{"compound": "CaFe₂F₆", "space_group": "P3̄1m", "method": "r2SCAN", "largest atomic moment [μB]": 3.45, "magnetisation [T]": 0.00, "lead of parallel spins over the best other order [meV per magnetic atom]": -1}
{"compound": "2H-BaCoO₃", "space_group": "P6₃/mmc", "system": "double counting: following, kelvin: 600", "method": "PBEsol+DMFT at 600 K, paramagnetic", "gap of the paramagnet by DMFT [eV]": 0.0, "mass enhancement by DMFT": 2.9, "electronic heat capacity coefficient γ by DMFT, per formula unit [mJ/(mol K²)]": 46.1, "paramagnet's largest lasting local moment along one axis by DMFT [μB]": 0.9, "largest instantaneous local moment along one axis by DMFT [μB]": 1.57}
{"compound": "CuZn₂GaSe₄", "space_group": "P222₁", "method": "r2SCANh", "calculated least direct gap [eV]": 1.54, "density [g/cm³]": 5.42, "energy above competing phases [meV/atom]": 3}
{"compound": "Y₂SiBr₂", "space_group": "R3̄m", "method": "HSE06", "calculated least direct gap [eV]": 0.88}
{"compound": "BiSbTeSe₂", "space_group": "R3m", "method": "r2SCAN+D4", "magnetic moment [μB per atom]": 0.0}
{"compound": "zinc-blende BaS", "method": "r2SCAN+rVV10", "formation energy [eV per atom]": -2.1, "experiment": "BaS (Fm-3m): formation enthalpy = -111.2 kcal/mol, or -2.411 eV/atom (291 K)"}
{"compound": "PdSn3", "space_group": "Cmce", "method": "r2SCAN", "bulk modulus [GPa]": 73}
{"compound": "Ta₄CoSi (110) surface", "space_group": "I422", "system": "non-spin-polarized", "method": "r2SCAN", "surface energy [J/m²]": 3.0}
{"compound": "Lu₄Pt₇Ga₆", "space_group": "Im3̄m", "method": "r2SCAN", "density [g/cm³]": 14.07, "energy above competing phases [meV/atom]": -42, "cohesive energy [eV/atom]": 5.48, "states at Fermi level [per eV per atom]": 0.24}
{"compound": "Li₆BN₃", "space_group": "Pmmm", "method": "a learned potential, on a structure that the potential relaxed and DFT didn't", "volume by a learned potential, on a structure that it relaxed and DFT didn't [Å³ per atom]": 10.52, "formation energy by a learned potential, on a structure that it relaxed and DFT didn't [eV per atom]": -0.700, "energy above rivals by a learned potential, on a structure that it relaxed and DFT didn't [meV per atom]": 38}
{"compound": "Sc3AsS3", "space_group": "Pc", "method": "HSE06", "calculated band gap [eV]": 0.8}
{"compound": "HfTiMo", "space_group": "P4₁22", "method": "PBE", "density [g/cm³]": 9.70, "energy above competing phases [meV/atom]": 27, "cohesive energy [eV/atom]": 6.06, "states at Fermi level [per eV per atom]": 1.83}
{"compound": "K₈Na₂O₅", "space_group": "I4/m", "system": "non-spin-polarized", "method": "r2SCAN", "calculated band gap [eV]": 2.3}
{"compound": "Sc₂NiPd", "space_group": "Fm3̄m", "method": "PBE", "volume [Å³ per atom]": 17}
{"compound": "double perovskite Pr₂CoTiO₆", "method": "r2SCAN+U", "formation energy [eV per atom]": -3.2}
{"compound": "AgAuCl₂F₂", "space_group": "P2₁/c", "method": "optB86b-vdW", "magnetic moment [μB per atom]": 0.0}
{"compound": "Nb2VN5", "space_group": "C2/m", "method": "r2SCAN", "formation energy [eV per atom]": -0.9}
{"compound": "Ti3Pt4Sb4", "space_group": "R3m", "method": "r2SCAN", "density [g/cm³]": 9.92, "energy above competing phases [meV/atom]": 126, "cohesive energy [eV/atom]": 5.02, "states at Fermi level [per eV per atom]": 0.28}
{"compound": "NbV3O6", "space_group": "R-3", "method": "r2SCAN+U", "formation energy [eV per atom]": -2.6}
{"compound": "Cs₄Br₂ClF", "space_group": "I4/mmm", "method": "HSE06", "calculated band gap [eV]": 5.9}
{"compound": "ZnAl₂S₄", "space_group": "I4̄2m", "method": "r2SCAN", "calculated band gap [eV]": 3.5, "experiment": "ZnAl2S4 (spinel, Fd-3m): band gap = 3.42 eV"}
{"compound": "Li₃CuSbO₅", "space_group": "P1̄", "method": "r2SCAN", "magnetic moment [μB per atom]": 0.0}
{"compound": "KNiRhF₆", "space_group": "F4̄3m", "method": "r2SCAN+U", "largest atomic moment [μB]": 1.75, "magnetisation [T]": 0.00, "lead of parallel spins over the best other order [meV per magnetic atom]": -7.1}
{"compound": "KV2O2F5", "space_group": "I4/mmm", "method": "PBEsol", "width of the frontier d band [eV]": 1.23, "strongest hopping in the frontier d bands [eV]": 0.146, "dimensions in which the strong hoppings join the ions": 2, "spread of the frontier d orbitals' levels [eV]": 0.00}
{"compound": "KHfO₂F", "space_group": "P4/mmm", "method": "HSE06", "volume [Å³ per atom]": 14}
{"compound": "Na2TcCl6", "space_group": "R-3", "method": "r2SCAN+rVV10", "formation energy [eV per atom]": -1.6}
{"compound": "TaPdSi", "space_group": "Pnma", "method": "r2SCAN", "magnetic moment [μB per atom]": 0.0}
{"compound": "Na₆PdI₈", "space_group": "I4/mmm", "system": "non-spin-polarized", "method": "r2SCAN+rVV10", "formation energy [eV per atom]": -1.2}
{"compound": "CsPb₂I₄Cl", "space_group": "I4/mcm", "method": "HSE06", "calculated least direct gap [eV]": 3.50}
{"compound": "CaO", "space_group": "I4/mcm", "method": "r2SCAN", "volume [Å³ per atom]": 18, "experiment": "CaO (Fm-3m): volume = 13.91 Å³/atom (diffraction)"}
{"compound": "LiAgF₄", "space_group": "C2/c", "method": "r2SCAN", "formation energy [eV per atom]": -1.9}
{"compound": "Ti₃WC₄", "space_group": "Pm3̄m", "method": "r2SCAN", "bulk modulus [GPa]": 302}